{"formula": "SiC7", "sg": "No. 215", "case": "temperature: 300, grain: 20", "xc": "r²SCAN", "max. principal κL (300 K, BTE, r2SCAN) [W/(m·K)]": 269.71, "isotropic average of the lattice thermal conductivity tensor at 300 K without isotopic disorder (phonon Boltzmann equation, r2SCAN meta-GGA) [W/(m·K)]": 289.19, "four-phonon scattering fraction for heat-carrying modes at 300 K from the Boltzmann transport equation with r2SCAN [%]": 1.0, "phonon mean free path at 50% cumulative lattice thermal conductivity at 300 K (BTE, r2SCAN) [nm]": 208.2, "lattice thermal conductivity along the a axis at 300 K from the Boltzmann transport equation with r2SCAN [W/(m·K)]": 269.71, "κL along b at 300 K (r2SCAN, phonon BTE) [W/(m·K)]": 269.71}
{"formula": "OsAl2", "sg": "No. 139", "case": "temperature: 300", "xc": "r²SCAN", "max. principal κL (300 K, BTE, r2SCAN) [W/(m·K)]": 23.36, "isotropic average of the lattice thermal conductivity tensor at 300 K without isotopic disorder (phonon Boltzmann equation, r2SCAN meta-GGA) [W/(m·K)]": 23.55, "4-phonon to total scattering rate ratio τ_4ph⁻¹/τ_tot⁻¹ for heat-carrying modes at 300 K (r2SCAN) [%]": 3, "phonon mean free path at 50% cumulative lattice thermal conductivity at 300 K (BTE, r2SCAN) [nm]": 67.0, "lattice thermal conductivity along the a axis at 300 K from the Boltzmann transport equation with r2SCAN [W/(m·K)]": 23.36, "κL along b at 300 K (r2SCAN, phonon BTE) [W/(m·K)]": 23.36}
{"formula": "B2AsP", "sg": "No. 122", "xc": "r²SCAN", "max. principal κL (300 K, BTE, r2SCAN) [W/(m·K)]": 263.27}
{"formula": "Cu2ZnGeTe4", "sg": "Pc", "case": "temperature: 300", "experimental value": "Cu2ZnGeTe4 (I-4): thermal conductivity 3.8 W/(m K) (295 K, less the electrons' part, lattice part)", "xc": "r²SCAN", "max. principal κL (300 K, BTE, r2SCAN) [W/(m·K)]": 7.90, "isotropic average of the lattice thermal conductivity tensor at 300 K without isotopic disorder (phonon Boltzmann equation, r2SCAN meta-GGA) [W/(m·K)]": 7.86, "four-phonon scattering fraction for heat-carrying modes at 300 K from the Boltzmann transport equation with r2SCAN [%]": 15.4, "phonon mean free path at 50% cumulative lattice thermal conductivity at 300 K (BTE, r2SCAN) [nm]": 146.5, "lattice thermal conductivity along the a axis at 300 K from the Boltzmann transport equation with r2SCAN [W/(m·K)]": 7.79, "κL along b at 300 K (r2SCAN, phonon BTE) [W/(m·K)]": 7.42}
{"formula": "ZnGa2GeN4", "sg": "No. 31", "case": "temperature: 300", "xc": "r²SCAN", "max. principal κL (300 K, BTE, r2SCAN) [W/(m·K)]": 96.86, "isotropic average of the lattice thermal conductivity tensor at 300 K without isotopic disorder (phonon Boltzmann equation, r2SCAN meta-GGA) [W/(m·K)]": 100.85, "four-phonon scattering fraction for heat-carrying modes at 300 K from the Boltzmann transport equation with r2SCAN [%]": 3.4, "phonon mean free path at 50% cumulative lattice thermal conductivity at 300 K (BTE, r2SCAN) [nm]": 610.9, "lattice thermal conductivity along the a axis at 300 K from the Boltzmann transport equation with r2SCAN [W/(m·K)]": 90.59, "κL along b at 300 K (r2SCAN, phonon BTE) [W/(m·K)]": 90.29}
{"formula": "Ag2InGaTe2Se2", "sg": "P1", "xc": "r²SCAN", "max. principal κL (300 K, BTE, r2SCAN) [W/(m·K)]": 1.10}
{"formula": "SrThAsP", "sg": "No. 216", "case": "temperature: 300, grain: 50", "xc": "r²SCAN+rVV10", "max. principal κL (300 K, BTE, r2SCAN) [W/(m·K)]": 6.36, "isotropic average of the lattice thermal conductivity tensor at 300 K without isotopic disorder (phonon Boltzmann equation, r2SCAN meta-GGA) [W/(m·K)]": 6.37, "four-phonon scattering fraction for heat-carrying modes at 300 K from the Boltzmann transport equation with r2SCAN [%]": 3.3, "phonon mean free path at 50% cumulative lattice thermal conductivity at 300 K (BTE, r2SCAN) [nm]": 121.9, "lattice thermal conductivity along the a axis at 300 K from the Boltzmann transport equation with r2SCAN [W/(m·K)]": 6.36, "κL along b at 300 K (r2SCAN, phonon BTE) [W/(m·K)]": 6.36}
{"formula": "InGa3N4", "sg": "No. 31", "xc": "r²SCAN", "max. principal κL (300 K, BTE, r2SCAN) [W/(m·K)]": 82.39}